With DFT (PBE), we obtain for TaW2Nb2 (space group I4/mmm) (in the TaW2Mo2 lattice) a DOS near EF (about ±0.2 eV) of 0.762 states/eV per atom.

Calculations on ordered Ge0.75Si0.25O2 (space group C2/m) (uniaxial [001] strain of +2%, laterally clamped) with HSE06@PBE yield a calculated minimum direct band gap of 4.063 eV.

Calculations on MoAlN2 (space group P4/mmm) with DFT (PBE) yield an average volume per atom of 9.7 Å^3/atom.

With PW91, we obtain for FeNiO2 (space group Fd-3m) (remark: not the ground state) a total magnetic moment per atom of 1.04 μB per atom.

Calculations on MgHgZnTe3 (space group Cm) with r2SCAN meta-GGA yield a volumetric mass density of 5.737 g cm⁻³, a mean nearest-neighbour (NN) spacing of 2.705 Å, a unit-cell parameter a of 14.95 Å, a unit-cell edge length b of 4.506 Å, a lattice constant c of 6.395 Å and an angle between the a and c axes of the conventional cell of 115.2 degrees.

With DFT (PBEsol), we obtain for MnCoNi6 (space group P4/mmm) (uniaxial strain ε = -2% along [001]) a total magnetic moment per atom of 1.09 μB per atom.

With PET-OMat-S (machine-learned potential), we obtain for MgZn5Bi4 (space group P-42m) (remark: without LO-TO splitting) a top zone-centre optical mode of 193 cm-1.

With PET-OMat-S (machine-learned potential), we obtain for Mn2CoNi (space group Pmmm) a bulk modulus B of 173 GPa.

With PBE+D3(BJ), we obtain for SnTe2 (space group Fd-3m) (biaxial ε∥ = +3%, (001) plane) a DOS near EF (about ±0.4 eV) of 0.655 states/eV per atom and an average in-plane stress (tensile positive) of 0.860 GPa.

With DFT (PBE), we obtain for ZrWC2 (space group R-3m) a DOS near EF (about ±0.2 eV) of 0.288 states/eV per atom and a mean carrier speed at the Fermi energy of 5.919 10⁵ m/s.

With SevenNet-0 (machine-learned potential), we obtain for delta-TaN (space group Fm-3m) an average volume per atom of 10.8 Å^3/atom. Experiment gives TaN (P6/mmm) a volume of 11.31 Å³/atom (diffraction).

Calculations on cubic perovskite BaSnO3 (uniaxial strain ε = -0.5% along [001]) with DFT (PBE) yield an average volume per atom of 14.6 Å^3/atom. When unstrained BaSnO3 (Pm-3m) is measured, the volume is 13.87 Å³/atom (diffraction).